Simulation summary

compound; space group; system; method; remark; result; experimental value
InS (indium monosulfide); P63/mmc, no. 194; -; PBE0@PBE; doubtful: the k-mesh, or the interpolation on it, may be too coarse; theoretical smallest valence-to-conduction band gap at the same k-point 2.242 eV; InS (β, orthorhombic): smallest direct gap 2.58 eV
ordered Zr0.5Ti0.5Si; P21/m, no. 11; -; DFT-LDA; -; N(E) within ~0.4 eV of EF 0.368 states/eV per atom; -
YNi2B2C (yttrium nickel borocarbide); I4/mmm, no. 139; -; DFT (PBEsol); -; N(E) within ~0.2 eV of EF 0.475 states/eV per atom; -
ordered AcOBr0.75Cl0.25; I4mm, no. 107; -; r2SCAN meta-GGA; -; εs 13; -
TaW; -; (010) film, about 12 Å thick ({110} on the underlying cubic axes); DFT (PBE); -; theoretical band-gap energy 0.0 eV; -
GaS (gallium(II) sulfide); -; 2D slab; DFT (PBE); -; "lattice constant a 3.642 Å; thickness d from the bottommost to the topmost atom 4.670 Å"; -
VSe2 (vanadium diselenide); P-3m1, no. 164; 2D slab, 4 layers; r2SCAN meta-GGA; "not the ground state; doubtful"; work function Φ 5.1 eV; VSe2 (P-3m1): work function 5 eV (film, 1 layer, 300 K, synchrotron photoemission)
ordered InSb0.75As0.25; P-43m, no. 215; neutral Sb monovacancy, 32-atom cell, from the pure elements; PET-MAD-S 1.6 (machine-learned potential); -; E_f 2.4 eV; -
Sc2TiSiO7; Cm, no. 8; (010) surface, 4.3 Å film; WC; doubtful: it includes the strain energy of another functional's geometry; surface energy σ 1.4 J m-2; -
HgTe (mercury telluride); P3221, no. 154; (10-10) surface, 6.9 Å film; DFT-LDA; -; VBM depth below vacuum 5.0 eV; HgTe (F-43m): ionisation energy 5.5 eV (photoelectric threshold)
Al5InP4As2; Cm, no. 8; -; DFT (PBE); -; "orientationally averaged effective hole mass (harmonic average) 0.274 m0; ΔH_mix relative to In3P2As (Cm) and Al3P2As (Cm) 18.51 meV atom⁻¹"; -
hcp Re; P63/mmc; (11-20) surface, 4.1 Å film; DFT (PBEsol); -; "⟨dNN⟩ 2.520 Å; extent of the slab's atomic coordinates along the surface normal 2.508 Å; separation of the closest pair of atoms 2.508 Å"; -
WMo2Si6; C222, no. 21; vanadium replacing W, 1 in 4; r2SCAN meta-GGA; -; "lattice constant a 4.587 Å; b 7.947 Å; c 6.548 Å; average bond length at the dopant site (10 nearest neighbors) 2.576 Å; atomic volume change ΔΩ/Ω0 -0.538 %"; -
Ta2O5 (tantalum pentoxide); Pmmn, no. 59; (010) surface, 13.0 Å film; SevenNet-0 (machine-learned potential); -; surface energy σ 0.6 J m-2; -
α-lithium aluminate; R-3m, no. 166; (11-20) surface, 4.2 Å film; PBEsol+D3(BJ); doubtful: it includes the strain energy of another functional's geometry; surface energy σ 3.0 J m-2; -
chalcopyrite CuTlSe2; -; -; HSE06 hybrid DFT; -; theoretical band-gap energy 0.0 eV; -
TiO2; -; (110) film, about 10 Å thick, with Se for the outermost O; HSE03; -; largest local magnetic moment (spin contribution) 0.309 μ_B; -
TiAl4; R-3m; (11-20) surface, 5.9 Å film; r2SCAN meta-GGA; -; surface energy σ 1.2 J m-2; -
ordered InP0.5Sb0.5; -; (11-20)-cut slab, about 9 Å thick ({110} on the underlying cubic axes), with Bi for the outermost Sb; rVV10; -; VBM depth below vacuum 4.7 eV; -
CaAl2Si2; P-3m1; Ga substituting for Al, 8.33% Ga; DFT (PBEsol); -; "lattice constant a 4.130 Å; c 6.979 Å; average bond length at the dopant site (4 nearest neighbors) 2.517 Å; atomic volume change ΔΩ/Ω0 -0.106 %"; -
PdSeS; P21/c; neutral Se vacancy, 24-atom cell, from the pure elements; rev-vdW-DF2; -; E_f 1.6 eV; -
corundum-type vanadium sesquioxide; R-3c, no. 167; (0001) surface, 4.8 Å film; DFT (PBE); -; work function Φ 3.2 eV; V2O3 (R-3c): work function 4.9 eV (photoemission spectroscopy)
zinc-blende Sn0.5Ge0.5; -; -; GFN1-xTB (tight binding); -; "arithmetic mean of the Voigt and Reuss shear moduli 23.01 GPa; Hill Young's modulus EH 61.75 GPa; C11 86.62 GPa; C12 54.35 GPa; C44 29.18 GPa; Poisson's ratio from the Hill-averaged bulk and shear moduli 0.342"; -
alpha-quartz silica; P3221, no. 154; (0001) surface, 7.4 Å film; DFT (PBE); -; "⟨dNN⟩ 1.601 Å; extent of the slab's atomic coordinates along the surface normal 6.688 Å; separation of the closest pair of atoms 1.532 Å"; -